First-principles data

r2SCAN+rVV10 run on VN2Cl2 [Immm, #71] finished: ρ_calc = 2.66 g/cm³, cohesive energy of the solid = 4.53 eV per atom
r2SCAN run on SrCaTb3Si3 [P-31m, #162] finished: ρ_calc = 5.36 g/cm³, energy above the lowest-energy combination of other phases = 100 meV per atom, DOS at the Fermi level = 0.15 per eV per atom
PBEsol run on NaCu2P [C2/m, #12] finished: total magnetic moment per atom = 0.00 μB per atom
HSE06 run on RbAgCdSe2 [I-4m2, #119] finished: computed minimum direct energy gap = 1.63 eV
r2SCAN run on CsBaUZrO6 [P-42_1m, #113] finished: largest atom-resolved magnetic moment = 0.91 Bohr magnetons, magnetization = 0.00 T, min(E_non-FM) − EFM = -9 meV per magnetic atom
HSE06 run on CoMn3O4 [Pm, #6] finished: largest atom-resolved magnetic moment = 4.02 Bohr magnetons, magnetization = 0.23 T, min(E_non-FM) − EFM = -145 meV per magnetic atom
r2SCAN+U run on MgFe(SO4)2 [C2/m, #12] finished: ρ_calc = 3.33 g/cm³, energy above the lowest-energy combination of other phases = -3 meV per atom
r2SCAN+rVV10 run on Cs3BaCa2Bi3 [Pmmn, #59] finished: ρ_calc = 4.82 g/cm³, energy above the lowest-energy combination of other phases = 36 meV per atom, cohesive energy of the solid = 2.74 eV per atom
r2SCAN run on 1:2 ordered perovskite Ba3CaTa2O9 finished: computed minimum direct energy gap = 4.02 eV
PBEsol run on CsPd2Hg3 [P6/mmm, #191] (remark: metallic, and in good metals electrons carry most of the heat) finished: Debye sound velocity = 1.33 km s⁻¹, maximum speed of sound in any direction = 3.40 km s⁻¹, minimum sound velocity over all directions = 0.82 km s⁻¹, Zac (polycrystalline) = 28.6 MRayl, κ_min (Cahill, 300 K) = 0.34 W/(m·K)
r2SCAN+U run on BaVO3 [P4mm] finished: largest atom-resolved magnetic moment = 0.72 Bohr magnetons, magnetization = 0.00 T, min(E_non-FM) − EFM = -48.3 meV per magnetic atom
PBE run on NiPt [Pnma, #62] finished: largest atom-resolved magnetic moment = 0.78 Bohr magnetons, magnetization = 0.49 T, absolute value of the spin polarization at EF = 74 %, min(E_non-FM) − EFM = 32 meV per magnetic atom [expt.: Ni0.5Pt0.5 (alloy, Fm-3m): ordered moment 0.28 μB (for Ni, magnetic diffuse neutron scattering), saturation moment per atom 0.22 μB (average moment per atom)]